Simulation summary

## Si2O3Cl2 (space group P321)
HSE06 results
theoretical least direct gap: 7.38 eV

## ScRuZn2 (space group Fm-3m)
r2SCAN results
net moment: 0.0 μB/atom

## WIrB4 (space group P-6m2)
r2SCAN results
density: 12.38 g/cm³
energy above competing phases: 54 meV/atom
cohesive energy: 6.88 eV/atom
states at Fermi level: 0.31 per eV per atom

## HfO2 (space group P42/m)
r2SCAN results
volume: 20 Å³/atom
lab value: HfO2 (P21/c): volume = 11.53 Å³/atom (diffraction)

## NaU3O8 (space group R-3)
r2SCAN+U results
volume: 13 Å³/atom

## KFeO2 (potassium ferrite) (space group I-42d)
r2SCAN+U, quasi-harmonic to first order results
mean linear thermal expansion at 300 K by r2SCAN+U: 12.7 10⁻⁶/K
mean linear thermal expansion from 300 to 1000 K by r2SCAN+U: 14.1 10⁻⁶/K
mean Grüneisen parameter at 300 K by r2SCAN+U: 0.96
thermal pressure coefficient at 300 K by r2SCAN+U: 2.06 MPa/K

## CaZrTeO6 (space group Pna2_1)
r2SCAN results
volume: 13 Å³/atom

## MgTi2S4 (space group R3m)
r2SCAN+rVV10 results
energy of formation: -1.6 eV/atom

## Y2MnTiO6 (space group P21/c)
r2SCAN+U results
largest atomic moment: 4.17 μB
magnetisation: 0.00 T
lead of parallel spins over the best other order: -3 meV per magnetic atom

## L12 TaIr3 (111) surface (space group Pm-3m)
r2SCAN results
surface energy: 2.9 J/m2

## CsNiI3 (space group Pm-3m), transition: Néel
r2SCAN+U fit to orders, Monte Carlo results
Néel temperature by the fit to orders: 341 K

## FeCrI2F2 (space group I4122)
r2SCAN+U results
density: 4.97 g/cm³
energy above competing phases: 75 meV/atom

## NaScF4 (sodium scandium tetrafluoride) (space group I4_1/amd)
r2SCAN results
net moment: 0.0 μB/atom

## Ba2TiReO6 (space group Pmma)
r2SCAN+U results
net moment: 0.0 μB/atom

## Cs5(N3)Se2 (space group I4/mcm)
r2SCAN results
theoretical band gap: 1.6 eV

## Mg3B4 (space group P6/mmm)
r2SCAN results
net moment: 0.0 μB/atom

## TiCl3 (space group Pnma)
PBE results
energy of formation: -1.5 eV/atom
lab value: TiCl3 (phase not stated): formation enthalpy = -172.3 kcal/mol, or -1.868 eV/atom (298 K, reduction equilibria)

## Mn2Co4SnSb (space group P4/mmm)
r2SCAN results
volume: 13 Å³/atom

## CaThSe3 (space group R-3)
rev-vdW-DF2 results
net moment: 0.0 μB/atom

## Re2CoIr7 (space group P4/nmm)
r2SCAN results
energy of formation: -0.1 eV/atom

## KCuCoO3 (space group C2/c), element: Co
PBEsol+U+V results
mean U by linear response: 8.33 eV
mean V to the ligands by linear response: 1.22 eV
d share of the valence-band top by PBEsol+U+V: 14 %

## Zr3Ti3RuZn2 (space group P-62m)
r2SCAN results
net moment: 0.4 μB/atom

## BaLa2S6 (space group Pmn21)
r2SCAN+rVV10 results
volume: 25 Å³/atom

## Rb3Lu2Cl9 (space group P-3m1)
r2SCAN+rVV10 results
net moment: 0.0 μB/atom